DFT results

1. monoclinic BaSrLaTaO6 [Cm, #8], +1.5% uniaxial strain along [001]: PBEsol electron effective mass m* 0.87 m0
2. cubic MnPd2Li [Fm-3m, #225]: PBEsol V/N 13.6 Å3/atom
3. tetragonal HfCd [P4/nmm, #129]: vdW-DF2 K0 60 GPa
4. tetragonal CuPTe3 [P42/mnm, #136]: PBEsol D(E) averaged from about 0.4 eV below to about 0.4 eV above EF 0.498 states/eV per atom
5. pre-perovskite PbTiO3 [I4/m], at 10 GPa: PET-OMAD-S (machine-learned potential) V/N 12.8 Å3/atom; vs lab value: PbTiO3 (I4/m) at ambient pressure: volume = 14.65 Å³/atom (293 K, diffraction)
6. rhombohedral KBrF6 (potassium hexafluorobromate) [R-3m, #166]: r²SCAN V/N 14.9 Å3/atom
7. FeCo3Cd4 [P4/mmm]: WC net spin moment 0.74 μB per atom
8. cubic Y2AuCu [Fm-3m, #225]: HSE06 calculated energy gap 0.00 eV
9. trigonal FePtSe [P-3m1, #164]: rSCAN (remark: doubtful: it includes the strain energy of another functional's geometry) formation energy -0.08 eV atom⁻¹
10. tetragonal Eu2Zn7Al [P-4m2, #115]: HSE06 V/N 20.5 Å3/atom
11. NbAu [P4/mmm], +1% biaxial strain in the (001) plane: HSE06 D(E) averaged from about 0.2 eV below to about 0.2 eV above EF 0.582 states/eV per atom, mean carrier speed at the Fermi energy 6.870 10⁵ m/s, E_strained − E_unstrained 3.483 meV/atom, direction-averaged in-plane stress σip (positive for tension) 3.009 GPa
12. monoclinic AlBPSb [Pm, #6]: r²SCAN cell length a 6.201 Å, b-axis length 3.723 Å, c-axis lattice parameter 6.698 Å, D_calc 4.092 g cm⁻³, mean nearest-neighbour distance 2.178 Å, interaxial angle β in the conventional cell 90.67 deg
13. AlB2-type hafnium diboride, +2% uniaxial strain along [1-100]: MACE-MPA-0 (machine-learned potential) E_strained − E_unstrained 6.126 meV/atom, applied uniaxial stress (σ > 0 for tension) 9.789 GPa
14. monoclinic NaCuMnSe2 [Cm, #8], +1.6% biaxial strain in the (001) plane: vdW-DF-C09 net spin moment 0.00 μB per atom
15. cubic Zn2AgS4 [Fd-3m, #227]: SevenNet-0 (machine-learned potential) (remark: without LO-TO splitting) ω_max(Γ) 330 cm^-1
16. monoclinic C16H6S6 [C2/c, #15], at 1 GPa: PET-MAD-S 1.6+D3(BJ) (machine-learned potential) V/N 11.8 Å3/atom; vs lab value: C16H6S6 (C2/c) at ambient pressure: volume = 12.73 Å³/atom (160 K, diffraction)